Simulation summary

According to RPBE, tetragonal O6 Pb2 Sn1 Ti1 in P4/mmm has a volume of 13.6 Å³/atom.

At the DFT-PBE level, monoclinic In2 Na2 S3 in C2/m shows a theoretical min. direct gap of 1.367 eV.

According to DFT (LDA), trigonal As1 In2 P1 in P3m1 has a volume of 26.2 Å³/atom.

According to DFT-PBEsol, cubic C4 Si3 Sn1 in P-43m (at 12 GPa) has a volume of 11.0 Å³/atom.

At the PBE+D3(BJ) level, trigonal In2 S1 Se1 in P3m1 (at 3 GPa) shows a lowest zone-center optical phonon frequency (negative if imaginary) of 32.93 cm⁻¹.

At the SevenNet-l3i5 (machine-learned potential) level, B1 zinc oxide (-1% (110) biaxial strain) shows a volume of 10.1 Å³/atom. In experiments on unstrained ZnO (P63mc), the volume is 11.90 Å³/atom (293 K, diffraction).

According to MACE-MPA-0 (machine-learned potential), orthorhombic Fe1 Ni8 Pt7 in Fmmm has a volume of 13.2 Å³/atom.

At the SCAN level, tetragonal PZT 50/50 in I4mm (-1% (001) biaxial strain) shows a theoretical E_g of 2.63 eV.

According to DFT-r2SCAN, Cs2CdSnCl6 in P4/mmm has a theoretical E_g of 0.44 eV.

According to LAK, orthorhombic C2 Ni1 Y1 in Amm2 has a density of states within about 0.2 eV of the Fermi energy of 0.277 states/eV per atom and an average v_F of 3.982 10⁵ m/s.

At the DFT-PBE level, NaSb3O9 in P6/mmm (remark: doubtful) shows a density of states within about 0.4 eV of the Fermi energy of 0.518 states/eV per atom.

According to DFT-PBE, trigonal Ge1 Si5 in P31m has a theoretical min. direct gap of 0.743 eV.